Calculated properties

| compound | symmetry | system | measured | method | remark | result |
|---|---|---|---|---|---|---|
| MgInAlO4(11-20) surface | R3m | 8.3 Å film | - | PBE0 | - | calculated energy band gap 3.99 eV |
| cubic perovskite BaMoO3 | Pm-3m | - | - | r2SCAN | - | mean density of states in a window of roughly ±0.4 eV centred on EF 0.407 states/eV per atom |
| SnSiGe2O8 | C2 | - | - | WC | doubtful: it includes the strain energy of another functional's geometry | ΔEf -1.82 eV/atom |
| gallium(II) sulfide | R-3m | 2D sheet, 2 layers | GaS (3-layer polytype, R-3m): band gap = 2.55 eV (film, room-temperature photoluminescence) | PBE0+D3(BJ)-ATM | - | calculated energy band gap 3.66 eV |
| Nb2WMo2 | R-3m | (10-11) surface, 11.3 Å film | - | r2SCAN+rVV10 | - | work function Φ 3.46 eV |
| Pd5CdAs | P4/mmm | - | - | PBE | - | mean density of states in a window of roughly ±0.4 eV centred on EF 0.381 states/eV per atom |
| ordered ZnSe0.5Te0.5 | P3m1 | - | - | PBEsol | - | mean atomic volume 25.1 Å3/atom |
| PbSnSeTe(11-20) surface | R3m | 6.7 Å film | - | PBE | - | CBM depth below vacuum 3.99 eV |